{"compound": "Cd1 Mg4 Ti2 Zn1", "space_group": "P4/mmm, #123", "system": "(1+1) SL", "method": "SevenNet-0 (machine-learned potential)", "remark": "not the ground state", "K_0 [GPa]": 57}
{"compound": "α-silver gallium oxide", "space_group": "R-3m, #166", "method": "DFT-PBEsol", "volume per atom [Å³ per atom]": 11.9, "measured": "AgGaO2 (Pna21): volume 13.59 Å³/atom (293 K, diffraction)"}
{"compound": "Ag2 Hf1 Sn4 Zr1", "space_group": "P4mm, #99", "method": "optB88-vdW", "remark": "doubtful: it includes the strain energy of another functional's geometry", "ΔE_f [eV per atom]": -0.23}
{"compound": "Ag1 Mg1 Sr2", "space_group": "P21/m, #11", "method": "vdW-DF-cx", "N(E) within ~0.4 eV of E_F [states/eV per atom]": 0.767}
{"compound": "C1 Hf1 Se1 Zr1", "space_group": "P-6m2, #187", "method": "PET-OMAD-S (machine-learned potential)", "volume per atom [Å³ per atom]": 15.7}
{"compound": "Ga1 Mg1 Zn2", "space_group": "C2/m, #12", "method": "DFT-HSE06", "computed band-gap energy [eV]": 0.00}
{"compound": "Al2 As1 Sb1", "space_group": "Cmmm, #65", "system": "(1+1) SL", "method": "PET-OMAD-S (machine-learned potential)", "ΔE_f [eV per atom]": -0.20}
{"compound": "Ni1 O4 Pt1", "space_group": "P-3m1, #164", "system": "(3+3) SL", "method": "rVV10", "remark": "doubtful: the gap is so narrow that the bands may be inverted", "reciprocal of the direction-averaged inverse hole effective mass [mₑ]": 2.333}
{"compound": "Br1 Cl1 In2", "space_group": "Pmmn, #59", "system": "(4+4) SL", "method": "PET-OMat-S (machine-learned potential)", "ΔE_f [eV per atom]": -0.87}
{"compound": "Ag1 As2 Cu1 S2", "space_group": "P21/c, #14", "system": "(2+2) SL", "method": "DFT-r2SCAN", "average distance between Cu and its 4 nearest neighbours [Å]": 2.327, "average distance between Ag and its 4 nearest neighbours [Å]": 2.537}
{"compound": "cobalt monosilicide", "space_group": "Pmmn, #59", "method": "DFT-PBEsol", "net magnetic moment μ [μ_B/atom]": 0.18}
{"compound": "C11b Cr2Al", "method": "DFT-r2SCAN", "remark": "doubtful: the cells may be in different spin or electronic states, so their differences needn't come from the stated change", "Hill Young's modulus E_H [GPa]": 289.2}
{"compound": "Ni3Sb", "space_group": "P63/mmc", "method": "DFT-r2SCAN", "volume per atom [Å³ per atom]": 12.6, "measured": "Ni3Sb (Pmmn): volume 13.02 Å³/atom (diffraction)"}
{"compound": "B1 Pd1", "space_group": "Pnma, #62", "method": "PET-OMat-S (machine-learned potential)", "remark": "doubtful: it relaxed to a cell whose proportions differ from the given one's by over 8%", "ΔE_f [eV per atom]": -0.02}
{"compound": "Al10 Mo1 W1", "space_group": "P312, #149", "system": "(1+1) SL", "method": "DFT-PBEsol", "N(E) within ~0.4 eV of E_F [states/eV per atom]": 0.191, "Hill shear modulus [GPa]": 101.9, "Hill Young's modulus E_H [GPa]": 242.4, "highest Γ-point phonon frequency of the simulation cell [cm^-1]": 410.3, "Poisson's ratio (Voigt–Reuss–Hill average)": 0.190, "polycrystalline longitudinal sound velocity [km s⁻¹]": 7.278}
{"compound": "Au8 Ba3 Pt1", "space_group": "R-3m, #166", "method": "DFT-r2SCAN", "N(E) within ~0.4 eV of E_F [states/eV per atom]": 0.448}
{"compound": "S1 Se1 Zn2", "space_group": "P-4m2, #115", "system": "(3+3) SL", "method": "TM", "computed band-gap energy [eV]": 1.69}
{"compound": "Ag1 As1 Mg1", "space_group": "P4/nmm, #129", "method": "DFT-HSE06", "N(E) within ~0.4 eV of E_F [states/eV per atom]": 0.046}
{"compound": "C2 Cd1 Hg1 N4", "space_group": "P-3m1, #164", "system": "(3+3) SL", "method": "DFT-HSE06", "volume per atom [Å³ per atom]": 13.7}
{"compound": "Cr1 Cu2 Sb1 Te4", "space_group": "R-3m, #166", "system": "(1+1) SL", "method": "MACE-MPA-0 (machine-learned potential)", "volume per atom [Å³ per atom]": 31.8}
{"compound": "As1 Ba1 Co2 Ga1", "space_group": "Cmme, #67", "system": "(2+2) SL", "method": "DFT-PBEsol", "spin polarisation near the Fermi level [%]": 2.09, "highest spin moment of any atom [Bohr magnetons]": 0.252}
{"compound": "Pd2TeSeS2", "space_group": "P21", "system": "2 + 2 superlattice", "method": "DFT-PBEsol", "density ρ [g cm⁻³]": 6.176, "nearest-neighbor distance averaged over all atoms [Å]": 2.333, "a [Å]": 5.627, "lattice parameter b [Å]": 7.957, "lattice constant c [Å]": 5.807, "lattice parameter β (conventional cell) [degrees]": 90.24}
{"compound": "Hf1 In1 N2", "space_group": "P4/mmm, #123", "system": "(1+1) SL", "method": "DFT-HSE06", "remark": "doubtful: it includes the strain energy of another functional's geometry", "ΔE_f [eV per atom]": -0.54}
{"compound": "Ag1 Au4 La1", "space_group": "F-43m, #216", "method": "DFT-PBEsol", "ΔE_f [eV per atom]": -0.47}